Simulation summary

crystal, space group, functional, V/N [Å³/atom], experiment
Sr3In2P4, Pnnm, r²SCAN+rVV10, 27, -
CsBrClF, Cm, r²SCAN+rVV10, 30, -
NaMgPdH6, F-43m, r2SCAN, 9, -
Na4AlGe, P-3m1, r2SCAN, 34, -
Nb2CS, R3m, r2SCAN, 14, -
Li2AgBi, Fm-3m, r2SCAN, 19, Li2AgBi (F-43m): volume 19.10 Å³/atom (diffraction)
Tb6MgO6Cl8, P-3m1, r²SCAN+rVV10, 20, -
β-oxovanadium(V) phosphate, Pnma, r2SCAN, 12, volume 11.87 Å³/atom (diffraction)
RhCuH, P4/mmm, r2SCAN, 9, -
KNa(IO3)2, P21/c, r2SCAN, 17, -
Ag2ZnF4, I4/mmm, r2SCAN, 14, -
Au3Si3P5, Cm, r²SCAN+rVV10, 21, -